{"formula": "Ta2Ti2CN", "sg": "Imm2", "xc": "PBEsol", "average volume per atom [Å^3/atom]": 13}
{"formula": "pyrochlore Lu2Ti2O7", "case": "+0.5% uniaxial strain along [001]", "xc": "PBEsol", "average volume per atom [Å^3/atom]": 11}
{"formula": "ZrAu5Sb", "sg": "P4/mmm", "xc": "rev-vdW-DF2", "average volume per atom [Å^3/atom]": 21}
{"formula": "NaMg4PAs2", "sg": "P4/mmm", "xc": "LDA", "average volume per atom [Å^3/atom]": 22}
{"formula": "In2Ga2As3Sb", "sg": "P3m1", "case": "+0.8% uniaxial strain along [1-100]", "xc": "r2SCAN", "average volume per atom [Å^3/atom]": 27}
{"formula": "SrTl", "sg": "Pm-3m", "experimental value": "volume = 32.92 Å³/atom (diffraction)", "xc": "PET-OMAD-S (machine-learned potential)", "average volume per atom [Å^3/atom]": 33}
{"formula": "ordered Mg0.5Zn0.5O", "sg": "P4/mmm", "case": "-3% uniaxial strain along [110]", "xc": "BEEF-vdW", "average volume per atom [Å^3/atom]": 10}
{"formula": "In5AlN3P3", "sg": "P3m1", "xc": "MS-B86bl", "average volume per atom [Å^3/atom]": 20}
{"formula": "shcherbinaite (V2O5)", "experimental value": "volume = 12.65 Å³/atom (diffraction)", "xc": "PBEsol", "average volume per atom [Å^3/atom]": 13}
{"formula": "YSc2AlN4", "sg": "R-3m", "case": "+0.8% biaxial strain in the (10-10) plane", "xc": "r2SCAN", "average volume per atom [Å^3/atom]": 12}
{"formula": "Hf2BTe", "sg": "R-3m", "xc": "PET-OMat-S (machine-learned potential)", "average volume per atom [Å^3/atom]": 19}
{"formula": "V6AlSn", "sg": "Amm2", "xc": "TM", "average volume per atom [Å^3/atom]": 14}
{"formula": "LuCdPO", "sg": "R-3m", "xc": "r2SCAN", "average volume per atom [Å^3/atom]": 18}
{"formula": "Pd4Cu3", "sg": "R3", "xc": "r2SCAN", "average volume per atom [Å^3/atom]": 14}
{"formula": "V2O", "sg": "P-3m1", "xc": "PBEsol", "average volume per atom [Å^3/atom]": 10}
{"formula": "Sr3W2O9", "sg": "R-3m", "xc": "r2SCAN", "average volume per atom [Å^3/atom]": 13}
{"formula": "ordered Sc0.75Ga0.25N", "sg": "I4/mmm", "case": "at 2.5 GPa", "xc": "r2SCAN", "average volume per atom [Å^3/atom]": 11}
{"formula": "HfZnCuAl", "sg": "F-43m", "xc": "r2SCAN", "average volume per atom [Å^3/atom]": 15}
{"formula": "CsCl-type RhAl", "xc": "AM05", "average volume per atom [Å^3/atom]": 13}
{"formula": "BaCuSi2", "sg": "R-3m", "xc": "PET-OMAD-S (machine-learned potential)", "average volume per atom [Å^3/atom]": 21}
{"formula": "ZnHfN2", "sg": "P3m1", "case": "at 5 GPa", "xc": "PET-OMat-S+D3(BJ) (machine-learned potential)", "average volume per atom [Å^3/atom]": 12}
{"formula": "BaP2", "sg": "I41/amd", "xc": "r2SCAN", "average volume per atom [Å^3/atom]": 25}
{"formula": "Au2AgAl", "sg": "R-3m", "xc": "r²SCAN+D3(BJ)", "average volume per atom [Å^3/atom]": 17}
{"formula": "Ag9Li", "sg": "P4/mmm", "xc": "PET-OMat-S (machine-learned potential)", "average volume per atom [Å^3/atom]": 17}
{"formula": "SrZnSn", "sg": "P63/mmc", "xc": "HSE06", "average volume per atom [Å^3/atom]": 28}
{"formula": "LaVO4", "sg": "P4/nbm", "case": "at 1.5 GPa", "experimental value": "LaVO4 (P21/c) at ambient pressure: volume = 13.90 Å³/atom (293 K, diffraction)", "xc": "PBEsol", "average volume per atom [Å^3/atom]": 13}
{"formula": "Lu2PbI2", "sg": "R-3m", "xc": "BEEF-vdW", "average volume per atom [Å^3/atom]": 37}
{"formula": "MgCdHg2S4", "sg": "Pm", "xc": "PBEsol+D3(BJ)", "average volume per atom [Å^3/atom]": 24}
{"formula": "TaS2", "sg": "R-3m", "experimental value": "TaS2 (Fmm2): volume = 35.06 Å³/atom (diffraction)", "xc": "r²SCAN+D3(BJ)", "average volume per atom [Å^3/atom]": 20}
{"formula": "GaAsO4", "sg": "Cmmm", "experimental value": "GaAsO4 (P3121): volume = 13.61 Å³/atom (173 K, diffraction)", "xc": "HSE06", "average volume per atom [Å^3/atom]": 10}
{"formula": "NiAl", "sg": "Pmmn", "experimental value": "NiAl (Pm-3m): volume = 11.96 Å³/atom (diffraction)", "xc": "PET-MAD-S 1.6 (machine-learned potential)", "average volume per atom [Å^3/atom]": 12}
{"formula": "AgZr", "sg": "P-3m1", "experimental value": "AgZr (P4/nmm): volume = 19.85 Å³/atom (diffraction)", "xc": "HSE06", "remark": "doubtful: it relaxed to a cell whose proportions differ from the given one's by over 8%", "average volume per atom [Å^3/atom]": 21}